Simulation summary

- SrSnGeSe4 (space group Ama2): r2SCAN+rVV10 E_f -0.93 eV atom⁻¹
- Hf3InN (space group Cmcm): r2SCAN+rVV10 E_f -1.01 eV atom⁻¹
- α-NaAlH4: DFT-HSE06 E_f -0.17 eV atom⁻¹; vs experiment: formation enthalpy = -115.5 kJ/mol (298 K)
- Hg2UO4 (space group P2/m): r2SCAN+D4 E_f -2.00 eV atom⁻¹
- La2PI2 (space group P-3m1): optB86b-vdW E_f -1.63 eV atom⁻¹
- AlOCl (space group Pmmn): r2SCAN+D4 E_f -2.68 eV atom⁻¹; vs experiment: formation enthalpy = -794.8 kJ/mol (powder, 298 K, solution calorimetry)
- α-PbO2-type TiO2: r2SCAN+rVV10 E_f -3.38 eV atom⁻¹; vs experiment: TiO2 (rutile, P42/mnm): formation enthalpy = -945 kJ/mol (298 K)
- Si3P2 (space group C2/m): DFT-r2SCAN E_f -0.10 eV atom⁻¹
- YTh2Pd2 (space group R-3): DFT-r2SCAN E_f -0.61 eV atom⁻¹
- Cu2Ga2Te3S (space group C2): DFT-r2SCAN E_f -0.41 eV atom⁻¹
- CaRuB (space group P4/nmm): DFT-PBEsol E_f -0.28 eV atom⁻¹
- YAlTe (space group P-3m1): r2SCAN+rVV10 E_f -0.85 eV atom⁻¹